Simulation summary

We ran Boltzmann equation in the hybrid HSE06 on lanthanum aluminum oxide (La3AlO6) (Cmc2_1) and found that its relative weight of the Wigner coherence term in κ_lat at 300 K (BTE with the HSE06 hybrid functional) is 15.07 %, its ratio of κ_L along the most conductive direction to that along the least conductive at 300 K (Boltzmann transport, HSE06) is 2.02, its smallest principal value of the lattice thermal conductivity tensor at 300 K (HSE06) is 1.84 W/m·K, its HSE06-BTE average phonon linewidth normalized by frequency at 300 K is 2.77 % and its HSE06-BTE ⟨κ_l⟩ at 300 K is 2.68 W/m·K.

We ran Boltzmann equation in the hybrid HSE06 on CoGa2O4 (Fd-3m) and found that its relative weight of the Wigner coherence term in κ_lat at 300 K (BTE with the HSE06 hybrid functional) is 3.50 % and its HSE06-BTE average phonon linewidth normalized by frequency at 300 K is 1.57 %.

When Li2W2O7 (lithium ditungstate) (P-1) is calculated with Boltzmann equation in the hybrid HSE06, the relative weight of the Wigner coherence term in κ_lat at 300 K (BTE with the HSE06 hybrid functional) is 8.26 %, the ratio of κ_L along the most conductive direction to that along the least conductive at 300 K (Boltzmann transport, HSE06) is 1.97, the κ_L along the lowest-κ direction at 300 K (HSE06, BTE) is 3.03 W/m·K, the HSE06-BTE average phonon linewidth normalized by frequency at 300 K is 2.59 %, the HSE06-BTE ⟨κ_l⟩ at 300 K is 4.47 W/m·K and the directionally averaged HSE06 κ_L at 300 K with 20 nm grains is 1.74 W/m·K.

We ran Boltzmann equation in the hybrid HSE06 on chalcopyrite zinc silicon diarsenide (I-42d) and found that its relative weight of the Wigner coherence term in κ_lat at 300 K (BTE with the HSE06 hybrid functional) is 0.76 %, its ratio of κ_L along the most conductive direction to that along the least conductive at 300 K (Boltzmann transport, HSE06) is 1.03, its κ_L along the lowest-κ direction at 300 K (HSE06, BTE) is 20.70 W/m·K, its HSE06-BTE average phonon linewidth normalized by frequency at 300 K is 0.48 % and its HSE06 lattice thermal conductivity κ_lat at 300 K, averaged over x, y and z is 21.06 W/m·K. In experiments on ZnSiAs2 (I-42d), the thermal conductivity is 14 W/(m K) (300 K).

When columbite-type calcium metaniobate is calculated with Boltzmann equation in the hybrid HSE06, the relative weight of the Wigner coherence term in κ_lat at 300 K (BTE with the HSE06 hybrid functional) is 15.31 %, the ratio of κ_L along the most conductive direction to that along the least conductive at 300 K (Boltzmann transport, HSE06) is 1.95, the κ_L along the lowest-κ direction at 300 K (HSE06, BTE) is 2.86 W/m·K, the HSE06 average phonon linewidth-to-frequency ratio at 300 K is 2.1 % and the HSE06 lattice thermal conductivity κ_lat at 300 K, averaged over x, y and z is 3.79 W/m·K.

When calcium lanthanum tantalum oxide (Ca2LaTaO6) (Pc) is calculated with Boltzmann equation in the hybrid HSE06, the relative weight of the Wigner coherence term in κ_lat at 300 K (BTE with the HSE06 hybrid functional) is 35.00 %, the ratio of κ_L along the most conductive direction to that along the least conductive at 300 K (Boltzmann transport, HSE06) is 1.07, the smallest principal value of the lattice thermal conductivity tensor at 300 K (HSE06) is 1.57 W/m·K, the HSE06-BTE average phonon linewidth normalized by frequency at 300 K is 4.90 % and the HSE06-BTE ⟨κ_l⟩ at 300 K is 1.62 W/m·K.

When Sn2O9P2 (C2/m) is calculated with Boltzmann equation in the hybrid HSE06, the relative weight of the Wigner coherence term in κ_lat at 300 K (BTE with the HSE06 hybrid functional) is 13.02 %, the ratio of κ_L along the most conductive direction to that along the least conductive at 300 K (Boltzmann transport, HSE06) is 2.38, the κ_L along the lowest-κ direction at 300 K (HSE06, BTE) is 2.18 W/m·K, the HSE06-BTE average phonon linewidth normalized by frequency at 300 K is 3.64 % and the HSE06 lattice thermal conductivity κ_lat at 300 K, averaged over x, y and z is 3.38 W/m·K.

When gallium vanadium oxide (Ga2VO4) (Imma) is calculated with Boltzmann equation in the hybrid HSE06, the relative weight of the Wigner coherence term in κ_lat at 300 K (BTE with the HSE06 hybrid functional) is 1.63 % and the HSE06-BTE average phonon linewidth normalized by frequency at 300 K is 1.17 %.

When CaAlO4B (Ccc2) is calculated with Boltzmann equation in the hybrid HSE06, the relative weight of the Wigner coherence term in κ_lat at 300 K (BTE with the HSE06 hybrid functional) is 12.77 %, the ratio of κ_L along the most conductive direction to that along the least conductive at 300 K (Boltzmann transport, HSE06) is 1.54, the κ_L along the lowest-κ direction at 300 K (HSE06, BTE) is 2.97 W/m·K, the HSE06-BTE average phonon linewidth normalized by frequency at 300 K is 2.11 % and the HSE06 lattice thermal conductivity κ_lat at 300 K, averaged over x, y and z is 3.75 W/m·K.

We ran Boltzmann equation in the hybrid HSE06 on strontium magnesium chromium fluoride (SrMgCrF7) (P2_1/c) and found that its relative weight of the Wigner coherence term in κ_lat at 300 K (BTE with the HSE06 hybrid functional) is 49.00 % and its HSE06-BTE average phonon linewidth normalized by frequency at 300 K is 4.70 %.

When Al4SiO8 (C2/m) is calculated with Boltzmann equation in the hybrid HSE06, the relative weight of the Wigner coherence term in κ_lat at 300 K (BTE with the HSE06 hybrid functional) is 1.94 %, the ratio of κ_L along the most conductive direction to that along the least conductive at 300 K (Boltzmann transport, HSE06) is 2.48, the smallest principal value of the lattice thermal conductivity tensor at 300 K (HSE06) is 17.2 W/m·K, the HSE06-BTE average phonon linewidth normalized by frequency at 300 K is 1.00 % and the HSE06-BTE ⟨κ_l⟩ at 300 K is 28.22 W/m·K.

When silver zinc gallium selenide (AgZnGaSe3) (Cm) is calculated with Boltzmann equation in the hybrid HSE06, the relative weight of the Wigner coherence term in κ_lat at 300 K (BTE with the HSE06 hybrid functional) is 3.25 %, the ratio of κ_L along the most conductive direction to that along the least conductive at 300 K (Boltzmann transport, HSE06) is 1.27, the κ_L along the lowest-κ direction at 300 K (HSE06, BTE) is 2.56 W/m·K, the HSE06-BTE average phonon linewidth normalized by frequency at 300 K is 2.72 %, the HSE06-BTE ⟨κ_l⟩ at 300 K is 2.84 W/m·K and the directionally averaged HSE06 κ_L at 300 K with 20 nm grains is 0.939 W/m·K.

We ran Boltzmann equation in the hybrid HSE06 on rubidium telluride (Rb2Te3) (Pnma) and found that its relative weight of the Wigner coherence term in κ_lat at 300 K (BTE with the HSE06 hybrid functional) is 33.76 %, its ratio of κ_L along the most conductive direction to that along the least conductive at 300 K (Boltzmann transport, HSE06) is 1.47, its κ_L along the lowest-κ direction at 300 K (HSE06, BTE) is 0.24 W/m·K, its HSE06-BTE average phonon linewidth normalized by frequency at 300 K is 5.71 % and its HSE06 lattice thermal conductivity κ_lat at 300 K, averaged over x, y and z is 0.30 W/m·K.

When yttrium scandium selenide (YScSe3) (Cmcm) is calculated with Boltzmann equation in the hybrid HSE06, the relative weight of the Wigner coherence term in κ_lat at 300 K (BTE with the HSE06 hybrid functional) is 10.00 %, the ratio of κ_L along the most conductive direction to that along the least conductive at 300 K (Boltzmann transport, HSE06) is 1.86, the κ_L along the lowest-κ direction at 300 K (HSE06, BTE) is 1.63 W/m·K, the HSE06-BTE average phonon linewidth normalized by frequency at 300 K is 2.40 % and the HSE06 lattice thermal conductivity κ_lat at 300 K, averaged over x, y and z is 2.1 W/m·K.

We ran Boltzmann equation in the hybrid HSE06 on sodium gadolinium telluride (NaGd2Te3) (Immm) and found that its relative weight of the Wigner coherence term in κ_lat at 300 K (BTE with the HSE06 hybrid functional) is 2.29 % and its HSE06-BTE average phonon linewidth normalized by frequency at 300 K is 3.80 %.

We ran Boltzmann equation in the hybrid HSE06 on Hf2CN4 (P-3m1) and found that its relative weight of the Wigner coherence term in κ_lat at 300 K (BTE with the HSE06 hybrid functional) is 8.77 %, its ratio of κ_L along the most conductive direction to that along the least conductive at 300 K (Boltzmann transport, HSE06) is 1.00, its κ_L along the lowest-κ direction at 300 K (HSE06, BTE) is 3.30 W/m·K, its HSE06-BTE average phonon linewidth normalized by frequency at 300 K is 4.34 % and its HSE06 lattice thermal conductivity κ_lat at 300 K, averaged over x, y and z is 3.31 W/m·K.

When barium gallium nitride (Ba3GaN3) (P6_3/m) is calculated with Boltzmann equation in the hybrid HSE06, the relative weight of the Wigner coherence term in κ_lat at 300 K (BTE with the HSE06 hybrid functional) is 10.95 %, the ratio of κ_L along the most conductive direction to that along the least conductive at 300 K (Boltzmann transport, HSE06) is 1.86, the κ_L along the lowest-κ direction at 300 K (HSE06, BTE) is 1.71 W/m·K, the HSE06-BTE average phonon linewidth normalized by frequency at 300 K is 3.40 % and the HSE06 lattice thermal conductivity κ_lat at 300 K, averaged over x, y and z is 2.2 W/m·K.

We ran Boltzmann equation in the hybrid HSE06 on MgSb2O6 (P42/mnm) and found that its relative weight of the Wigner coherence term in κ_lat at 300 K (BTE with the HSE06 hybrid functional) is 0.98 %, its ratio of κ_L along the most conductive direction to that along the least conductive at 300 K (Boltzmann transport, HSE06) is 1.19, its smallest principal value of the lattice thermal conductivity tensor at 300 K (HSE06) is 26.97 W/m·K, its HSE06-BTE average phonon linewidth normalized by frequency at 300 K is 0.74 % and its HSE06-BTE ⟨κ_l⟩ at 300 K is 28.67 W/m·K.

When hexagonal yttrium oxide sulfide is calculated with Boltzmann equation in the hybrid HSE06, the relative weight of the Wigner coherence term in κ_lat at 300 K (BTE with the HSE06 hybrid functional) is 0.87 %, the ratio of κ_L along the most conductive direction to that along the least conductive at 300 K (Boltzmann transport, HSE06) is 1.44, the κ_L along the lowest-κ direction at 300 K (HSE06, BTE) is 11.63 W/m·K, the HSE06 average phonon linewidth-to-frequency ratio at 300 K is 1.1 % and the HSE06-BTE ⟨κ_l⟩ at 300 K is 15.02 W/m·K.

When samarium silver oxide (SmAgO2) (R-3m) is calculated with Boltzmann equation in the hybrid HSE06, the relative weight of the Wigner coherence term in κ_lat at 300 K (BTE with the HSE06 hybrid functional) is 0.60 %, the ratio of κ_L along the most conductive direction to that along the least conductive at 300 K (Boltzmann transport, HSE06) is 1.43, the κ_L along the lowest-κ direction at 300 K (HSE06, BTE) is 13.81 W/m·K, the HSE06-BTE average phonon linewidth normalized by frequency at 300 K is 1.44 % and the HSE06 lattice thermal conductivity κ_lat at 300 K, averaged over x, y and z is 15.81 W/m·K.

When thorium hafnium nitride (ThHf2N4) (Cmcm) is calculated with Boltzmann equation in the hybrid HSE06, the relative weight of the Wigner coherence term in κ_lat at 300 K (BTE with the HSE06 hybrid functional) is 5.16 % and the HSE06-BTE average phonon linewidth normalized by frequency at 300 K is 2.24 %.

We ran Boltzmann equation in the hybrid HSE06 on CrScTeO6 (P-31c) and found that its relative weight of the Wigner coherence term in κ_lat at 300 K (BTE with the HSE06 hybrid functional) is 2.19 % and its HSE06 average phonon linewidth-to-frequency ratio at 300 K is 0.8 %.

When Nd2S3 (neodymium sesquisulfide) (Pnma) is calculated with Boltzmann equation in the hybrid HSE06, the relative weight of the Wigner coherence term in κ_lat at 300 K (BTE with the HSE06 hybrid functional) is 6.39 %, the κ_L,max/κ_L,min (HSE06, 300 K) is 1.58, the smallest principal value of the lattice thermal conductivity tensor at 300 K (HSE06) is 2.59 W/m·K, the HSE06 average phonon linewidth-to-frequency ratio at 300 K is 1.8 % and the HSE06-BTE ⟨κ_l⟩ at 300 K is 3.10 W/m·K. Measurements on it find a thermal conductivity of 2.26 W/(m K) (α, 300 K).

We ran Boltzmann equation in the hybrid HSE06 on manganese tantalum oxide (Mn4Ta2O9) (P-3c1) and found that its relative weight of the Wigner coherence term in κ_lat at 300 K (BTE with the HSE06 hybrid functional) is 14.61 % and its HSE06 average phonon linewidth-to-frequency ratio at 300 K is 3.4 %.

When La2O2(SO4) (lanthanum oxysulphate) (C2/c) is calculated with Boltzmann equation in the hybrid HSE06, the relative weight of the Wigner coherence term in κ_lat at 300 K (BTE with the HSE06 hybrid functional) is 10.13 %, the ratio of κ_L along the most conductive direction to that along the least conductive at 300 K (Boltzmann transport, HSE06) is 1.92, the κ_L along the lowest-κ direction at 300 K (HSE06, BTE) is 1.95 W/m·K, the HSE06-BTE average phonon linewidth normalized by frequency at 300 K is 2.41 % and the HSE06 lattice thermal conductivity κ_lat at 300 K, averaged over x, y and z is 3.11 W/m·K.

When Zr3N4 (Pnma) is calculated with Boltzmann equation in the hybrid HSE06, the relative weight of the Wigner coherence term in κ_lat at 300 K (BTE with the HSE06 hybrid functional) is 12.11 %, the ratio of κ_L along the most conductive direction to that along the least conductive at 300 K (Boltzmann transport, HSE06) is 2.60, the smallest principal value of the lattice thermal conductivity tensor at 300 K (HSE06) is 3.31 W/m·K, the HSE06-BTE average phonon linewidth normalized by frequency at 300 K is 2.18 % and the HSE06-BTE ⟨κ_l⟩ at 300 K is 5.27 W/m·K.

When calcium metagermanate wollastonite is calculated with Boltzmann equation in the hybrid HSE06, the relative weight of the Wigner coherence term in κ_lat at 300 K (BTE with the HSE06 hybrid functional) is 19.66 %, the ratio of κ_L along the most conductive direction to that along the least conductive at 300 K (Boltzmann transport, HSE06) is 1.34, the κ_L along the lowest-κ direction at 300 K (HSE06, BTE) is 2.33 W/m·K, the HSE06-BTE average phonon linewidth normalized by frequency at 300 K is 3.77 % and the HSE06 lattice thermal conductivity κ_lat at 300 K, averaged over x, y and z is 2.81 W/m·K.

We ran Boltzmann equation in the hybrid HSE06 on LaBO3 (lanthanum orthoborate) (Pnma) and found that its relative weight of the Wigner coherence term in κ_lat at 300 K (BTE with the HSE06 hybrid functional) is 10.68 %, its ratio of κ_L along the most conductive direction to that along the least conductive at 300 K (Boltzmann transport, HSE06) is 1.03, its κ_L along the lowest-κ direction at 300 K (HSE06, BTE) is 3.14 W/m·K, its HSE06-BTE average phonon linewidth normalized by frequency at 300 K is 3.01 % and its HSE06 lattice thermal conductivity κ_lat at 300 K, averaged over x, y and z is 3.17 W/m·K.

When KLaTe2 (R-3m) is calculated with Boltzmann equation in the hybrid HSE06, the relative weight of the Wigner coherence term in κ_lat at 300 K (BTE with the HSE06 hybrid functional) is 3.25 %, the ratio of κ_L along the most conductive direction to that along the least conductive at 300 K (Boltzmann transport, HSE06) is 2.36, the κ_L along the lowest-κ direction at 300 K (HSE06, BTE) is 1.21 W/m·K, the HSE06-BTE average phonon linewidth normalized by frequency at 300 K is 1.77 % and the HSE06 lattice thermal conductivity κ_lat at 300 K, averaged over x, y and z is 2.31 W/m·K.

When WTe3O12 (P-1) is calculated with Boltzmann equation in the hybrid HSE06, the relative weight of the Wigner coherence term in κ_lat at 300 K (BTE with the HSE06 hybrid functional) is 1.46 %, the ratio of κ_L along the most conductive direction to that along the least conductive at 300 K (Boltzmann transport, HSE06) is 1.33, the κ_L along the lowest-κ direction at 300 K (HSE06, BTE) is 26.25 W/m·K, the HSE06-BTE average phonon linewidth normalized by frequency at 300 K is 0.95 %, the HSE06-BTE ⟨κ_l⟩ at 300 K is 29.99 W/m·K and the directionally averaged HSE06 κ_L at 300 K with 20 nm grains is 8.38 W/m·K.

When MgP4 (magnesium tetraphosphide) (P2_1/c) is calculated with Boltzmann equation in the hybrid HSE06, the relative weight of the Wigner coherence term in κ_lat at 300 K (BTE with the HSE06 hybrid functional) is 2.29 %, the ratio of κ_L along the most conductive direction to that along the least conductive at 300 K (Boltzmann transport, HSE06) is 1.53, the κ_L along the lowest-κ direction at 300 K (HSE06, BTE) is 6.05 W/m·K, the HSE06-BTE average phonon linewidth normalized by frequency at 300 K is 1.05 %, the HSE06-BTE ⟨κ_l⟩ at 300 K is 7.74 W/m·K and the directionally averaged HSE06 κ_L at 300 K with 20 nm grains is 3 W/m·K.

We ran Boltzmann equation in the hybrid HSE06 on grattarolaite (Fe3O3(PO4)) (R3m) and found that its relative weight of the Wigner coherence term in κ_lat at 300 K (BTE with the HSE06 hybrid functional) is 7.50 % and its HSE06-BTE average phonon linewidth normalized by frequency at 300 K is 2.42 %.